compound & symmetry & system & functional & remark & result & experiment \\
\hline
Ag4C2N3F3 & P-62m, No. 189 & - & PET-MAD-S 1.6 (machine-learned potential) & doubtful: it includes the strain energy of another functional's geometry & E_f 0.35 eV/atom & - \\
Co21Mn2B6 & Fm-3m, No. 225 & - & GGA-PBE & - & mean atomic volume 9.7 Å^3/atom & - \\
tetragonal TiPbO3 & P4mm, No. 99 & - & GGA-PBEsol & - & E_f -2.39 eV/atom & formation enthalpy -1195 kJ/mol (298 K) \\
Bi4Ge & I4/mmm, No. 139 & - & MACE-MPA-0 (machine-learned potential) & - & E_f 0.16 eV/atom & - \\
NaKBr3 & R-3c, No. 167 & - & revPBE+D3(BJ) & - & N(E) within ~0.2 eV of EF 1.272 states/eV per atom & - \\
AlBiLa2O6 & P4/mmm, No. 123 & - & r²SCAN & - & mean atomic volume 14.1 Å^3/atom & - \\
wurtzite AlSb & - & - & GGA-PBEsol & - & E_f -0.12 eV/atom & AlSb (F-43m): formation enthalpy -50.4 kJ/mol, or -0.261 eV per atom \\
In4Ag & I4/mmm, No. 139 & - & GGA-PBE & - & elastic tensor component C33 48.72 GPa; elastic tensor component C44 4.29 GPa & - \\
SnPbSeTe & R3m, No. 160 & - & GGA-PBEsol & - & wavenumber of the lowest-lying optical phonon at the Brillouin zone centre (negative if imaginary) 41.45 cm^-1 & - \\
SnTiBa2O6 & P4/mmm, No. 123 & - & r²SCAN & - & E_f -2.97 eV/atom & - \\
Al4PN2Sb & P3m1, No. 156 & - & GGA-PBE & - & density ρ 3.659 g/cc; average nearest-neighbour interatomic distance 2.141 Å; unit-cell parameter a 3.224 Å; lattice constant c 14.55 Å; mean distance between the nitrogen site and the 4 closest atoms 1.940 Å & - \\
PtSnS4 & - & sheet, +3% uniaxial strain along a shortest lattice vector, other dimensions held & BLYP & - & CBM depth below vacuum 4.86 eV & - \\
NiPdPtFe & P2/m, No. 10 & +3% uniaxial strain along [100] & GGA-PBEsol & - & maximum first-shell bond length around nickel 2.678 Å; strain averaged over the two transverse directions -0.826 % & - \\
VHfS4 & P-6m2, No. 187 & spins alternating (10-10) planes & vdW-DF-C09 & - & N(E) within ~0.4 eV of EF 0.506 states/eV per atom; largest single-site spin moment (m_max) 0.001 Bohr magnetons & - \\
Cs2GeCl6 & Fm-3m, No. 225 & -0.75% biaxial strain in the (001) plane & PBE0@PBE & - & calculated energy gap 4.23 eV & - \\
VNb2Ta2N5 & C2/m, No. 12 & - & r²SCAN & - & N(E) within ~0.2 eV of EF 0.443 states/eV per atom & - \\